SevenNet-0 (machine-learned potential) predicts that Au3RbSi (R3m, #160) has a cell volume per atom of 24.5 A^3/atom.
GGA-PBEsol gives In2Sn2O7 (C2/m) a cell volume per atom of 14.9 A^3/atom.
GGA-PBEsol gives AuSr2O2Cl (R-3m, #166) a cell volume per atom of 21.6 A^3/atom.
rev-vdW-DF2 gives LiH3S2 (C2/m, #12) a cell volume per atom of 16.5 A^3/atom.
PET-OMat-S (machine-learned potential) predicts that MoNi3 (Pmmn) has a cell volume per atom of 11.8 A^3/atom. In experiments on it, the volume is 11.90 Å³/atom (diffraction).
GGA-PBEsol gives RuFe5Ti3Si3 (Imm2, #44) a cell volume per atom of 11.5 A^3/atom.
r²SCAN gives Pt5Ti (Cmmm, #65) a cell volume per atom of 15.1 A^3/atom.
rVV10 gives Bi2S2Se (R-3m, #166) a cell volume per atom of 27.9 A^3/atom.